## dimolybdenum nitride(10-10) (P6_3/mmc, no. 194), 5.0 Å thick layer
PET-OMat-S (machine-learned potential) results
surface energy: 2.4 J/m^2

## cubic BaF2 (Fm-3m), (111) surface, 10.9 Å film
LDA results
IP: 7.6 eV

## CoNi2Si6 (P-3m1), In substituting for Si (next to 4 Ni), 16.7% In
r²SCAN results
density of states within about 0.4 eV of the Fermi energy: 0.245 states/eV per atom

## L12 Ni3Fe (Pm-3m), (111) surface, 6.0 Å film
GGA-PBE results
remark: doubtful
electron spin polarization in an energy window around E_F: -51.58 %

## Ge1 Si3 (C2/m, no. 12)
GGA-PBEsol results
B_0: 88 GPa

## N6 Nb5 Ta1 (P-62m, no. 189)
MACE-MPA-0 (machine-learned potential) results
B_0: 406 GPa

## Mo2 Si8 Ta1 W1(010) (Cmm2, no. 35), 11.8 Å thick layer
GGA-PBEsol results
density of states within about 0.2 eV of the Fermi energy: 0.400 states/eV per atom

## Ba2SrCaTi4O12 (I4/mmm)
vdW-DF-cx results
calculated E_g: 1.8 eV

## C1 N2 Nb2 Ti1 (I4mm, no. 107), neutral missing nitrogen atom (next to 2 Nb and 4 Ti), supercell of 30 atoms
GGA-PBE results
density of states within about 0.4 eV of the Fermi energy: 0.407 states/eV per atom

## O4 Si1 Sn1 (F222, no. 22)
GGA-PBE results
remark: doubtful
directionally averaged hole effective mass (harmonic mean): 2.795 m0

## S1 Se1 Sn1 (P2_1/m, no. 11)
PBE+D3(BJ) results
average layer spacing d_avg: 5.916 Å

## FeB-type YNi(010) (Pnma, no. 62), 6.2 Å thick layer
GGA-PBE results
mean nearest-neighbour distance: 2.622 Å
extent of the slab's atomic coordinates along the surface normal: 3.978 Å
closest atom–atom distance: 2.446 Å

## zinc telluride(110) (F-43m, no. 216), 17.5 Å thick layer
GGA-PBEsol results
EA: 3.9 eV
measured: ZnTe (F-43m): electron affinity 3.53 eV

## N8 Nb4 Ta3 V1 (Cm, no. 8)
r2SCAN+SOC results
remark: doubtful: it includes the strain energy of another functional's geometry
E_f: -1.3 eV/atom

## Sb2 Se1 Te2 (R-3m, no. 166), two-dimensional structure, 3L
HSEsol results
calculated E_g: 0.6 eV
measured: bulk Sb2 Se1 Te2 (alloy, R-3m): band gap 0.42 eV (98 K, FTIR)

## B1 In5 N6 (P31m, no. 157), cadmium incorporated on the indium sublattice (site 2 of 2), 1 of 15 replaced
LDA results
remark: doubtful
calculated widest gap in the density of states around E_F: 0.362 eV